With HSE06, we obtain for Rb2Al2BiAsH2 [#6] (under uniaxial strain of -2.4% in the [010] direction) a lattice parameter a of 7.032 angstrom, a b lattice parameter of 12.60 angstrom, a lattice parameter c of 7.444 angstrom, a density ρ of 4.115 g/cc, a ⟨dNN⟩ of 2.170 angstrom and a minimum first-shell distance around Al of 1.657 angstrom.
Calculations on AgIn3Sb3 [#107] (under an applied pressure of 3 GPa) with PBEsol yield a lattice parameter a of 3.213 angstrom, a lattice parameter c of 31.75 angstrom, a density ρ of 8.285 g/cc, a ⟨dNN⟩ of 3.096 angstrom, a minimum first-shell distance around Ag of 2.933 angstrom and a distance from Ag to its farthest first-shell neighbor of 3.213 angstrom.
Calculations on r-TiAl2 ((001) biaxial strain, ε = +1%) with r2SCAN yield a lattice parameter a of 3.987 angstrom, a lattice parameter c of 24.03 angstrom, a density ρ of 3.541 g/cc, a ⟨dNN⟩ of 2.732 angstrom, a minimum first-shell distance around Ti of 2.735 angstrom and a distance from Ti to its farthest first-shell neighbor of 3.013 angstrom. Experiment gives unstrained TiAl2 (HfGa2 type, I41/amd) a = 3.976, c = 24.36 Å. Experiment gives unstrained TiAl2 (I41/amd) a density of 3.512 g/cm³ (X-ray density).
With r2SCAN, we obtain for Fr2Pd2Br3Cl3 [#166] a lattice parameter a of 7.329 angstrom, a lattice parameter c of 17.93 angstrom, a density ρ of 6.003 g/cc and a ⟨dNN⟩ of 2.797 angstrom.
With PBEsol, we obtain for Ba2PdNiSb2 [#187] a lattice parameter a of 4.466 angstrom, a lattice parameter c of 9.771 angstrom, a density ρ of 6.723 g/cc, a ⟨dNN⟩ of 2.898 angstrom, a minimum first-shell distance around Pd of 2.578 angstrom and a distance from Pd to its farthest first-shell neighbor of 2.578 angstrom.
Calculations on K2MgCoH6 [#164] (under an applied pressure of 5 GPa) with r2SCAN yield a lattice parameter a of 5.400 angstrom, a lattice parameter c of 4.668 angstrom, a density ρ of 2.359 g/cc, a ⟨dNN⟩ of 1.845 angstrom, a minimum first-shell distance around K of 2.629 angstrom and a distance from K to its farthest first-shell neighbor of 2.712 angstrom.
With r2SCAN, we obtain for Nb2MoAl12 [#8] (under uniaxial strain of -1% in the [010] direction) a lattice parameter a of 5.326 angstrom, a b lattice parameter of 17.76 angstrom, a lattice parameter c of 5.275 angstrom, a density ρ of 4.090 g/cc, a ⟨dNN⟩ of 2.643 angstrom and a minimum first-shell distance around Mo of 2.583 angstrom.
Calculations on AlB2-type CrB2 with r2SCAN yield a lattice parameter a of 2.981 angstrom, a lattice parameter c of 3.056 angstrom, a density ρ of 5.198 g/cc and a ⟨dNN⟩ of 1.915 angstrom. In experiments on it, a = 2.969 Å (hexagonal) and the density is 5.2 g/cm³ (ceramic, bulk density).
Calculations on In6N4PAs [#156] ((0001) biaxial strain, ε = +2%) with r2SCAN yield a lattice parameter a of 3.815 angstrom, a lattice parameter c of 18.51 angstrom, a density ρ of 6.057 g/cc, a ⟨dNN⟩ of 2.243 angstrom, a minimum first-shell distance around P of 2.451 angstrom and a distance from P to its farthest first-shell neighbor of 2.574 angstrom.
With r2SCAN, we obtain for K2Fe2AlGaH12 [#5] ((001) biaxial strain, ε = +3%) a lattice parameter a of 12.85 angstrom, a b lattice parameter of 7.663 angstrom, a lattice parameter c of 4.254 angstrom, a density ρ of 2.552 g/cc, a ⟨dNN⟩ of 1.709 angstrom and a minimum first-shell distance around Al of 1.792 angstrom.
With rev-vdW-DF2, we obtain for Mo2Se3Te [#187] a lattice parameter a of 3.359 angstrom, a lattice parameter c of 26.57 angstrom, a density ρ of 7.119 g/cc and a ⟨dNN⟩ of 2.590 angstrom.
With HSE06, we obtain for wolframite-type GaTaO4 a lattice parameter a of 4.596 angstrom, a b lattice parameter of 5.572 angstrom, a lattice parameter c of 4.963 angstrom, a density ρ of 8.221 g/cc, a ⟨dNN⟩ of 1.927 angstrom and a lattice angle β of the conventional cell of 90.40 °. As measured, it has a = 4.593, b = 5.569, c = 4.965 Å (298 K, synchrotron powder XRD, on the paper's own axes).
Calculations on Bi8Te3 [#166] with r²SCAN+D3(BJ) yield a lattice parameter a of 4.480 angstrom, a lattice parameter c of 66.59 angstrom, a density ρ of 8.842 g/cc, a ⟨dNN⟩ of 3.083 angstrom, a minimum first-shell distance around Te of 3.082 angstrom and a distance from Te to its farthest first-shell neighbor of 3.259 angstrom.
Calculations on LuFeGe2 [#63] with r2SCAN yield a lattice parameter a of 4.051 angstrom, a b lattice parameter of 16.80 angstrom, a lattice parameter c of 4.034 angstrom, a density ρ of 9.097 g/cc, a ⟨dNN⟩ of 2.468 angstrom and a minimum first-shell distance around Lu of 3.058 angstrom.
Calculations on PbTe [Pm-3m] (at 3 GPa) with r2SCAN yield a lattice parameter a of 3.906 angstrom, a density ρ of 9.331 g/cc, a ⟨dNN⟩ of 3.382 angstrom, a minimum first-shell distance around Te of 3.382 angstrom, a distance from Te to its farthest first-shell neighbor of 3.382 angstrom and a volume change of -6.044 %. In the lab, PbTe (altaite, Fm-3m) at ambient pressure shows a density of 8.16 g/cm³ (293 K).
With r2SCAN, we obtain for CoRh2Se4 [C2/m] a lattice parameter a of 12.61 angstrom, a b lattice parameter of 3.723 angstrom, a lattice parameter c of 6.498 angstrom, a density ρ of 7.363 g/cc, a ⟨dNN⟩ of 2.506 angstrom and a lattice angle β of the conventional cell of 120.9 °.
With r²SCAN+D3(BJ), we obtain for C6H4BrNO [#4] (under an applied pressure of 2 GPa) (remark: doubtful: this method may have relaxed the cell to another structure than the given one) a lattice parameter a of 6.676 angstrom and a lattice parameter c of 11.35 angstrom. As measured, C6H4BrNO (P21) has a = 6.436, b = 3.837, c = 12.878 Å (single crystal, 100 K, single-crystal diffraction, on the paper's own axes).
Calculations on La5AgSe8 [#82] with HSE06 yield a lattice parameter a of 8.997 angstrom, a lattice parameter c of 9.111 angstrom, a density ρ of 6.458 g/cc and a ⟨dNN⟩ of 2.989 angstrom.
Calculations on andalusite (Al2SiO5) with HSE06 yield a lattice parameter a of 7.790 angstrom, a b lattice parameter of 7.895 angstrom, a lattice parameter c of 5.556 angstrom, a density ρ of 3.150 g/cc and a ⟨dNN⟩ of 1.699 angstrom. As measured, it has a = 7.793, b = 7.897, c = 5.556 Å (single crystal, single-crystal X-ray diffraction, on the paper's own axes) and a density of 3.2 g/cm³ (andalusite).
With r2SCAN, we obtain for V4Mo3Ru2 [P-3m1] (at 8 GPa) a lattice parameter a of 4.249 angstrom, a lattice parameter c of 7.857 angstrom, a density ρ of 9.379 g/cc and a ⟨dNN⟩ of 2.578 angstrom.
Calculations on Fe2CoNi5 [Pmmm] (-2.4% uniaxial strain along [001]) with PBEsol yield a lattice parameter a of 3.506 angstrom, a b lattice parameter of 3.552 angstrom, a lattice parameter c of 6.756 angstrom, a density ρ of 9.160 g/cc, a ⟨dNN⟩ of 2.431 angstrom and a minimum first-shell distance around Co of 2.422 angstrom.
Calculations on Cd2Zn2SeTe3 [#115] with HSE06 yield a lattice parameter a of 4.405 angstrom, a lattice parameter c of 12.53 angstrom, a density ρ of 5.582 g/cc and a ⟨dNN⟩ of 2.675 angstrom.
With r2SCAN, we obtain for Al4Ni3Ag [#115] (under uniaxial strain of +0.8% in the [001] direction) a lattice parameter a of 3.685 angstrom, a lattice parameter c of 7.813 angstrom, a density ρ of 6.134 g/cc, a ⟨dNN⟩ of 2.518 angstrom, a minimum first-shell distance around Ni of 2.501 angstrom and a distance from Ni to its farthest first-shell neighbor of 2.881 angstrom.
Calculations on BaIrIn2 [#63] ((001) biaxial strain, ε = -1%) with r2SCAN yield a lattice parameter a of 4.444 angstrom, a b lattice parameter of 11.52 angstrom, a lattice parameter c of 8.143 angstrom, a density ρ of 8.908 g/cc, a ⟨dNN⟩ of 2.878 angstrom and a minimum first-shell distance around In of 2.797 angstrom. Experiment gives BaIrIn2 (Cmcm) a = 4.433, b = 11.513, c = 8.06 Å (diffraction, on the paper's own axes).